compound; space group; measured; theory; result
KFeO2; P212121; -; r2SCAN+U; computed smallest direct band-gap energy E_g,dir 3.59 eV
monoclinic BBrCl4; Cm, monoclinic; -; r2SCAN+D4; formation energy per atom -0.77 eV atom⁻¹
monoclinic AuF5Li2; C2/m, monoclinic; -; r2SCAN meta-GGA; computed energy gap 2.27 eV
rhombohedral Ca3MnO6Zn; R-3c, rhombohedral; -; r2SCAN+U; formation energy per atom -2.69 eV atom⁻¹
U3NbSb5; P63/mcm; -; DFT (PBEsol); net magnetic moment μ 0.74 μB per atom
rhombohedral Hf2Te6Th; R-3, rhombohedral; -; r2SCAN+rVV10; cell volume per atom 33.9 Å3/atom
KFeCl4; P1; KFeCl4 (P21): volume 29.37 Å³/atom (293 K, diffraction); r2SCAN+U+rVV10; cell volume per atom 27.8 Å3/atom
CuHgAlI6; C2; -; r2SCAN+rVV10; net magnetic moment μ 0.00 μB per atom